First-principles data

trigonal lithium barium cadmium sulfide Li₂Ba₆Cd₂S₉ in P3̄m1; r²SCAN+rVV10; atomic volume 28.1 A^3/atom
hexagonal Li₁₀Si₂As in P6̄m2; PBE; atomic volume 17.1 A^3/atom
Gd2MgPb2 in P4/mbm; r2SCAN; atomic volume 28.2 A^3/atom
hexagonal Ti₅B₄S₃ in P6̄m2; PBE; atomic volume 11.5 A^3/atom
monoclinic barium zirconium fluoride BaZr₂F₁₀ in C2/c; PBE0; atomic volume 20.1 A^3/atom
orthorhombic chromium iron phosphide CrFeP in Pnma; r2SCAN; atomic volume 11.4 A^3/atom [measured: volume = 11.55 Å³/atom (diffraction)]
orthorhombic sodium copper iron oxide Na₃CuFeO₄ in C222₁; r2SCAN; atomic volume 12.7 A^3/atom
BiVO4 in Ama2; PBE; atomic volume 16.2 A^3/atom [measured: BiVO4 (Pbcn): volume = 13.44 Å³/atom (diffraction)]
orthorhombic lanthanum uranium oxide La₂UO₆ in Immm; r2SCAN; atomic volume 14.1 A^3/atom
tetragonal barium mercury cadmium telluride Ba₂HgCdTe₄ in I4̄2m; HSE06; atomic volume 33.6 A^3/atom
rhombohedral platinum ruthenium fluoride PtRuF₆ in R3̄; r2SCAN; atomic volume 13.2 A^3/atom
hexagonal strontium indium phosphide SrIn₂P₂ in P6₃/mmc; r2SCAN; atomic volume 26.4 A^3/atom [measured: volume = 25.86 Å³/atom (90 K, diffraction)]